Calculated properties

| Compound | Space group | Functional | Remark | Result | experiment |
|---|---|---|---|---|---|
| alpha-germanium monotelluride | - | DFT-PBE | - | G<sub>H</sub> 24.42 GPa; Young's modulus (Voigt–Reuss–Hill average) 58.74 GPa; C<sub>11</sub> 88.43 GPa; C<sub>12</sub> 17.53 GPa; C<sub>13</sub> 17.99 GPa | shear modulus = 20 GPa (resonant ultrasound spectroscopy at room temperature), Young's modulus = 58.5 GPa (rhombohedral, ceramic, 300 K, derived from ultrasonic sound velocities) |
| IrAgCu<sub>4</sub> | Pm | SevenNet-l3i5 (machine-learned potential) | - | G<sub>H</sub> 41.08 GPa; Young's modulus (Voigt–Reuss–Hill average) 113.5 GPa | - |
| ScInN2 | R-3m | vdW-DF-cx | - | G<sub>H</sub> 109.7 GPa; Young's modulus (Voigt–Reuss–Hill average) 275.8 GPa; C<sub>11</sub> 375.0 GPa; C<sub>12</sub> 106.7 GPa; C<sub>13</sub> 98.86 GPa | - |
| Fe<sub>2</sub>Co<sub>2</sub>PtNi<sub>7</sub> | Pmm2 | EAM (force field) | - | G<sub>H</sub> 66.43 GPa; Young's modulus (Voigt–Reuss–Hill average) 177.0 GPa | - |
| CdHgTe2 | P-4m2 | DFT-PBEsol | doubtful | G<sub>H</sub> 12.47 GPa; Young's modulus (Voigt–Reuss–Hill average) 34.02 GPa; C<sub>11</sub> 62.30 GPa; C<sub>12</sub> 26.37 GPa; C<sub>13</sub> 36.70 GPa; C<sub>33</sub> 51.36 GPa | - |
| La<sub>3</sub>Si<sub>2</sub>N<sub>3</sub>O<sub>4</sub> | Immm | MACE-MPA-0 (machine-learned potential) | - | G<sub>H</sub> 96.74 GPa; Young's modulus (Voigt–Reuss–Hill average) 243.8 GPa; ν<sub>H</sub> 0.260; polycrystalline longitudinal sound velocity 6.712 km/s; transverse sound velocity v<sub>t</sub> of the polycrystalline aggregate 3.823 km/s; Debye temperature from elastic constants 551.0 K | - |
| ZnGeN<sub>2</sub> (zinc germanium nitride) | R3m | PBE+D3(BJ) | - | G<sub>H</sub> 74.93 GPa; Young's modulus (Voigt–Reuss–Hill average) 193.6 GPa; C<sub>11</sub> 270.2 GPa; C<sub>12</sub> 114.3 GPa; C<sub>13</sub> 78.30 GPa; C<sub>33</sub> 311.3 GPa | - |
| Pd<sub>5</sub>Co<sub>3</sub>Ni<sub>2</sub> | Cmmm | EAM (force field) | - | G<sub>H</sub> 57.38 GPa; Young's modulus (Voigt–Reuss–Hill average) 155.3 GPa | - |
| ordered Sn<sub>0.25</sub>Ge<sub>0.25</sub>Si<sub>0.5</sub>O<sub>2</sub> | Pmmm | rigid-ion Morse (force field) | - | G<sub>H</sub> 133.6 GPa; Young's modulus (Voigt–Reuss–Hill average) 345.3 GPa | - |
| MoZr<sub>2</sub>N<sub>3</sub> | P-3m1 | PET-OMat-S (machine-learned potential) | - | G<sub>H</sub> 86.23 GPa; Young's modulus (Voigt–Reuss–Hill average) 231.9 GPa; C<sub>11</sub> 334.3 GPa; C<sub>12</sub> 200.4 GPa; C<sub>13</sub> 196.9 GPa; C<sub>33</sub> 390.7 GPa | - |
| ordered PbZr<sub>0.5</sub>Ti<sub>0.5</sub>O<sub>3</sub> | Amm2 | MACE-MPA-0 (machine-learned potential) | - | G<sub>H</sub> 25.22 GPa; Young's modulus (Voigt–Reuss–Hill average) 67.00 GPa; ν<sub>H</sub> 0.328; polycrystalline longitudinal sound velocity 3.689 km/s; transverse sound velocity v<sub>t</sub> of the polycrystalline aggregate 1.865 km/s; Debye temperature from elastic constants 253.1 K | PbZr0.5Ti0.5O3 (alloy): shear modulus = 30 GPa (ceramic, sample possibly porous) |
| Zr<sub>2</sub>TiN<sub>3</sub> | C2/m | PET-MAD-S 1.6 (machine-learned potential) | - | G<sub>H</sub> 137.3 GPa; Young's modulus (Voigt–Reuss–Hill average) 340.4 GPa | - |
| In2Ga2P3Sb | Amm2 | DFT-PBEsol | doubtful | G<sub>H</sub> 33.66 GPa; Young's modulus (Voigt–Reuss–Hill average) 86.02 GPa; ν<sub>H</sub> 0.278; Vickers hardness H<sub>V</sub> from an empirical formula 5.083 GPa; polycrystalline longitudinal sound velocity 4.723 km/s; transverse sound velocity v<sub>t</sub> of the polycrystalline aggregate 2.620 km/s | - |
| TaTiN<sub>2</sub> | Imm2 | PET-OMat-S (machine-learned potential) | - | G<sub>H</sub> 201.9 GPa; Young's modulus (Voigt–Reuss–Hill average) 494.1 GPa; ν<sub>H</sub> 0.224; polycrystalline longitudinal sound velocity 7.423 km/s; transverse sound velocity v<sub>t</sub> of the polycrystalline aggregate 4.429 km/s; Debye temperature from elastic constants 669.5 K | - |
| Cd3Mg5 | Pmm2 | PET-MAD-S 1.6 (machine-learned potential) | - | G<sub>H</sub> 22.78 GPa; Young's modulus (Voigt–Reuss–Hill average) 58.66 GPa | - |
| hexagonal zinc(II) selenide | - | PET-OMat-S (machine-learned potential) | - | G<sub>H</sub> 26.75 GPa; Young's modulus (Voigt–Reuss–Hill average) 69.19 GPa; C<sub>11</sub> 93.90 GPa; C<sub>12</sub> 42.39 GPa; C<sub>13</sub> 30.16 GPa; C<sub>33</sub> 108.9 GPa | ZnSe (F-43m): shear modulus = 29.1 GPa, Young's modulus = 69 GPa |